When the (100) surface plane of Ru2ScKO6 [Imm2] (5.6 Å film) is calculated with r2SCAN meta-GGA, the ionization energy is 3.78 eV. We ran r2SCAN meta-GGA on the (11-20) surface plane of Y2Cs2S3Te [P3m1] (8.3 Å film) and found that its ionization energy is 4.07 eV. When the (010) surface plane of AgLaBaS3 [P2_1/m] (6.4 Å film) is calculated with BLYP, the ionization energy is 3.76 eV. When the (100) surface plane of TlNa2PS4 [I-42m] (10.6 Å film) is calculated with HISS+SOC, the ionization energy is 6.51 eV. We ran DFT-LDA on a thin (100)-oriented layer of AgBS2 (about 13 Å thick (on the ordered crystal's own axes)) and found that its ionization energy is 5.86 eV. When the (010) surface of TlCuTiTe3 [P21/m] (3.9 Å film) is calculated with r²SCAN+SOC, the ionization energy is 5.48 eV. We ran r²SCAN+D3(BJ)-ATM+SOC on the (100) surface plane of In2PSb [C2] (17.5 Å film) and found that its ionization energy is 4.88 eV. When the (110) surface plane of SnCaO3 [Cmcm] (6.0 Å film) is calculated with HSE06 hybrid DFT, the ionization energy is 6.17 eV. Experimentally, SnCaO3 (Pnma) has an ionisation energy of 8.207 eV (film, 17 nm, in situ UPS). We ran HSE06 hybrid DFT on the (110) surface plane of Mg2SSe [I-42d] (8.2 Å film) and found that its ionization energy is 6.87 eV. We ran DFT (PBEsol) on a thin (010)-oriented layer of Sn2SrSe3 (about 11 Å thick (on the ordered crystal's own axes), with S for the outermost Se) and found that its ionization energy is 4.30 eV. We ran r2SCAN meta-GGA on the (001) surface plane of AlNaSe2 [C2/m] (16.9 Å film) and found that its ionization energy is 6.50 eV. When the (010) surface plane of Sn5MgTe6 [C2/m] (19.8 Å film) is calculated with DFT (PBEsol), the ionization energy is 4.49 eV.